DFT results

Ba4HfZrPb2O12 (I4/mmm, #139) by SCAN (remark: doubtful: it includes the strain energy of another functional's geometry) -> enthalpy of formation -2.81 eV atom⁻¹
sodium palladium carbide Na2PdC2 (P-3m1, #164), neutral C vacancy (VC), 30-site supercell by HSE06@PBE -> calculated widest band gap in the vicinity of the Fermi level 1.092 eV, calculated E_gap (HOMO-LUMO) 1.092 eV, total magnetic moment per cell 1.999 μ_B, maximum local spin moment 0.296 μ_B [experimental value: undoped Na2PdC2 (P-3m1): smallest direct gap = 2.09 eV (powder, diffuse reflectance)]
Re2AlB2 (Cmmm), neutral Al vacancy, 25-atom cell by DFT-r2SCAN -> DOS near EF (about ±0.4 eV) 0.266 states/eV per atom
beta-Ge3N4 (P63/m) by DFT-PBE (remark: doubtful: it includes the strain energy of another functional's geometry) -> enthalpy of formation 0.03 eV atom⁻¹ [experimental value: Ge3N4 (phase not stated): formation enthalpy = -61.9 kJ/mol (298 K)]
B2 MgAg (Pm-3m) by DFT-PBEsol -> DOS near EF (about ±0.4 eV) 0.298 states/eV per atom
scheelite-type CaZnF4, neutral Ca vacancy (VCa), 24-site supercell by DFT (LDA) -> total magnetic moment per cell 2 μ_B, maximum local spin moment 0.177 μ_B
iron nickel boride FeNiB2 (Pmn21, #31), (100) facet, 4.6 Å thin film by DFT-PBE (remark: doubtful) -> DOS near EF (about ±0.2 eV) 0.518 states/eV per atom
zirconium oxide ZrO2 (P42/nmc, #137), (100) facet, 5.4 Å thin film by DFT-PBE -> CBM depth below vacuum 2.13 eV [experimental value: ZrO2 (phase not stated): electron affinity = 2.4 eV]
LaYGeI2 (R3m), sheet, 1 layer by DFT-PBE -> calculated min. direct gap 0.434 eV
GaZnInO4 (R3m), P substituting for O (next to 1 Ga and 3 In), 1 in 16 by DFT-r2SCAN -> total magnetic moment per cell 1 μ_B, maximum local spin moment 0.277 μ_B
scandium indium gallium nitride Sc3InGaN5 (Cm, #8) by DFT-PBE -> mean electronic dielectric constant ε∞ 9.799
(10-11) rhombohedral Ni3S2 surface, 12.2 Å thin film by DFT-PBE -> vacuum work function 4.63 eV